Simulation summary

Compound; Symmetry; System; Functional; Remark; Result; measured
HfTi2N4; Cmcm; neutral He interstitial, 42-atom cell, from the pure elements; DFT (r2SCAN); -; defect formation enthalpy ΔHf 3.64 eV; -
Sb2Se2Te; R3m; Bi substituting for Sb (next to 6 Se), 1 in 14; HSE06+D3(BJ); doubtful: it includes the strain energy of another functional's geometry; energy of substitution -0.41 eV; -
In3Ga2P2Sb3; C2; Pb_In (site 1 of 2), 1 in 9; DFT (LDA); -; calculated gap between the highest occupied and lowest unoccupied levels 0.000 eV; -
β′-Mg9Si5; -; Zn_Mg (4-fold site), 1 in 18; DFT (r2SCAN); -; DOS within ~0.4 eV of EF 0.069 states/eV per atom; -
Mg3Sc3Pd2Au; -; film, in (10-10) orientation,, about 12 Å thick (on the ordered crystal's own axes), with Ca for the outermost Mg; DFT (r2SCAN); -; DOS within ~0.2 eV of EF 0.796 states/eV per atom; -
CuSbSF2; Cmcm; -; DFT-PBEsol; -; formation energy -1.24 eV per atom; -
Li3PS3O; Cm; -; DFT (r2SCAN); -; harmonic average of the effective mass of holes over crystal directions 1.289 mₑ; -
Hf3S3Se2Te; -; neutral S_Se (site 1 of 2) in a sheet, 27-atom cell; HSEsol; -; "calculated largest eigenvalue gap in the neighborhood of the Fermi level 0.732 eV; calculated gap between the highest occupied and lowest unoccupied levels 0.732 eV"; -
tetradymite-type Sb2SeTe2; -; Ti_Sb, 1 in 14; DFT (LDA); doubtful: the moment doesn't fit the electron count, so bands are partly filled on this k-mesh; "total magnetic moment per cell 0.739 μ_B; maximum local spin moment 0.489 μ_B"; -
iron monoboride (FeB); Cmcm; Co_Fe, 1 in 12; DFT (LDA); doubtful: it includes the strain energy of another functional's geometry; energy of substitution 0.22 eV; -
Na3Ca3AlSb4; P63mc; neutral V_Na, 44-atom cell; hybrid DFT (HSE06); -; "calculated largest eigenvalue gap in the neighborhood of the Fermi level 0.886 eV; calculated gap between the highest occupied and lowest unoccupied levels 0.000 eV"; -
ZrFe4Si2(001) slab; P42/mnm; 5.5 Å film; DFT-PBEsol; -; "DOS within ~0.2 eV of EF 0.939 states/eV per atom; near-EF spin polarization -17.84 %; maximum local spin moment 2.142 μ_B"; -
Sc4Pt2Ag(10-11) slab; R-3m; 7.9 Å film; DFT-PBEsol; -; calculated bandgap energy 0.00 eV; -
Ti2TaMo2(0001) slab; R-3m; 4.6 Å film; DFT (LDA); -; calculated bandgap energy 0.00 eV; -
Ca2FeN2(001) slab; C2/m; 11.2 Å film; DFT-PBEsol; not the ground state; "DOS within ~0.2 eV of EF 0.294 states/eV per atom; near-EF spin polarization -2.13 %; maximum local spin moment 1.599 μ_B"; -
Hf2TiNbN4(100) slab; I-4m2; 6.6 Å film; DFT (r2SCAN); -; calculated bandgap energy 0.00 eV; -
CsCl-type uranium arsenide; -; neutral V_As, 32-atom cell; DFT-PBEsol; -; "DOS within ~0.4 eV of EF 2.357 states/eV per atom; near-EF spin polarization 75.41 %; total magnetic moment per cell 44.55 μ_B; maximum local spin moment 2.261 μ_B"; -
Cs2TeCl4I2; I4/mmm; neutral V_Cl, 36-atom cell; DFT (r2SCAN); -; "total magnetic moment per cell 1 μ_B; maximum local spin moment 0.362 μ_B"; -
SrAu2Sn2(010) slab; P21/m; 4.6 Å film; HSEsol; -; DOS within ~0.2 eV of EF 0.361 states/eV per atom; -
CaCu2Sb2O4Se2; C2/m; Ge_Sb, 1 in 8; optB88-vdW; -; DOS within ~0.4 eV of EF 0.315 states/eV per atom; -
Ir4Al3Sn3; P2/m; -; DFT-PBEsol; -; DOS within ~0.4 eV of EF 0.308 states/eV per atom; -
Mg3ZnO4; P4/nmm; (100) surface, 7.5 Å film; rVV10; -; calculated minimum direct band gap 0.899 eV; -
In3NPSb; Cm; neutral V_In (site 6 of 6), 36-atom cell; DFT (r2SCAN); -; largest atomic shift in the host crystal 0.383 angstrom; -
Rb2CuCl2Br2(001) slab; Cmce; 3.6 Å film; hybrid DFT (HSE06); -; calculated bandgap energy 2.69 eV; bulk Rb2CuCl2Br2 (Cmce): optical gap = 1.88 eV (powder, called the band gap by the source)